Simulation summary

N6Sc5Ti (C2/m) by r2SCAN meta-GGA => minimum plasma frequency over all directions 3.78 eV, largest plasma energy ħω_p along any direction 4.20 eV, ħω_p,a 4.07 eV, Drude plasma frequency for E ∥ b 3.78 eV, plasma energy along the c direction 3.89 eV, Fermi velocity (RMS average) 6.79 10⁵ m/s
Ba3Bi3Sc (Cmce), Fe-on-Sc substitution (FeSc) by r²SCAN+rVV10, against HSE06's band edges => donor ionization energy 1.20 eV, acceptor ionization energy 0.53 eV, ionisation energy of the defect's deepest level with respect to the closer band edge 0.53 eV, peak emission energy E_em of the defect 0.48 eV, classical energy barrier to non-radiative capture at the defect 0.24 eV
Cl6HfMg (P-31c) by r²SCAN+rVV10 => magnetic moment per atom 0.00 μB/atom
CrSi31O64 (C2) by r2SCAN meta-GGA => formation enthalpy -2.98 eV per atom
GdI6Sb (C2) by r²SCAN+rVV10 (remark: the magnetic order is undecided) => magnetic moment per atom 0.88 μB/atom
Zr2Si (dizirconium silicide) (I4/mcm) by GGA-PBEsol => average volume per atom 18.9 Å^3/atom; vs observed: volume = 19.39 Å³/atom (diffraction)
InNi2Th(001) (Pmma) by r2SCAN meta-GGA (remark: on (001), O next to Th, H to In and Th) => dissociation barrier of adsorbed H2O (r2SCAN) 0.63 eV, r2SCAN TS energy for H2O dissociation relative to the gas-phase molecule and clean surface -0.053 eV
Lu5Ge3 (P63/mcm), (0001) surface by r2SCAN meta-GGA => E_vac − E_F 2.57 eV
SnS2 (tin disulfide) (Fd-3m), In-on-Sn substitution (InSn) by r²SCAN, against HSE06's band edges => donor ionization energy 1.40 eV, acceptor ionization energy 0.67 eV, ionisation energy of the defect's deepest level with respect to the closer band edge 0.67 eV, peak emission energy E_em of the defect 0.98 eV, classical energy barrier to non-radiative capture at the defect 0.52 eV
Er2NpO6 (P42/mnm) by r²SCAN+U (remark: the crystal is unstable) => energy cost of O2 loss -0.19 eV per molecule
Mg3Ni4Si4 (Immm), neutral vacancy on the Ni sublattice (VNi), Ni-rich regime by r2SCAN meta-GGA => defect formation enthalpy ΔH_f 2.10 eV
Tl2CdGeSe4 (I-42m) by QSGW => calculated band gap E_g 1.92 eV; vs observed: band gap = 1.52 eV (polycrystal, 300 K, optical absorption)